Computed values

PET-OMat-S+D3(BJ) (machine-learned potential) predicts that Al₃InAs₄ (Cm, #8) has a volume of 24 Å³ per atom.
MACE-MPA-0 (machine-learned potential) gives ZrHfNi₃CoSi₄ (P2, #3) a volume of 14 Å³ per atom.
PET-OMat-S+D3(BJ) (machine-learned potential) gives LaNaTe₂ (R-3m, #166) a volume of 33 Å³ per atom.
PBEsol predicts that β-PtI₂ (P2₁/c, #14) has a volume of 32 Å³ per atom.
MACE-MPA-0 (machine-learned potential) predicts that V₂TiZr₅C₄N₄ (P2/m, #10) has a volume of 11 Å³ per atom.
MACE-MPA-0 (machine-learned potential) predicts that Ti₃GeAs₄O₂ (P1, #1) (remark: doubtful) has a volume of 22 Å³ per atom.
LDA predicts that FeZr₆S₂ (P-62m, #189) has a volume of 17 Å³ per atom.
MACE-MPA-0 (machine-learned potential) gives chalcopyrite ZnSiP₂ (I-42d, #122) a volume of 20 Å³ per atom.
PBE gives NiTiSi₂ (Pmn2₁, #31) a volume of 13 Å³ per atom.
LDA predicts that SnGe (F-43m, #216) has a volume of 28 Å³ per atom.
MACE-MPA-0 (machine-learned potential) gives gray tin (Sn) a volume of 36 Å³ per atom. Measurements on Sn (Fd-3m) find a volume of 34.19 Å³/atom (diffraction).
SevenNet-l3i5 (machine-learned potential) gives Pb₂HfSi₃N₈ (Pm, #6) a volume of 14 Å³ per atom.
revPBE predicts that HgZnY₂ (Fm-3m, #225) has a volume of 25 Å³ per atom.
PBE+D3(BJ) gives GeSSe (P3m1, #156) a volume of 21 Å³ per atom.
PBEsol predicts that Pt₃Pd₅Se₈ (P1, #1) has a volume of 19 Å³ per atom.
PBE+D3(BJ) predicts that Ga₃TlGe₄Te₄ (Cm, #8) has a volume of 29 Å³ per atom.
PET-OMat-S (machine-learned potential) gives SnCs₂I₄Cl₂ (I4/mmm, #139) a volume of 45 Å³ per atom.
PET-OMat-S (machine-learned potential) predicts that InAu₂Ag₂Y (Imm2, #44) has a volume of 21 Å³ per atom.
PBEsol predicts that TiTaGeSi3 (C2) has a volume of 14 Å³ per atom.
MACE-MPA-0 (machine-learned potential) predicts that NbHfCN (R3m, #160) has a volume of 12 Å³ per atom.
PET-MAD-S 1.6 (machine-learned potential) gives Sn₆GaAlZr₁₀ (P-31m, #162) a volume of 21 Å³ per atom.
SevenNet-0 (machine-learned potential) predicts that PbCsIClBr (Pmmm, #47) has a volume of 45 Å³ per atom.
MACE-MPA-0 (machine-learned potential) gives Al₃GaTi₃Zr (Pm, #6) a volume of 17 Å³ per atom.
LDA predicts that Sn₃Ge₄C₃ (Cm, #8) has a volume of 18 Å³ per atom.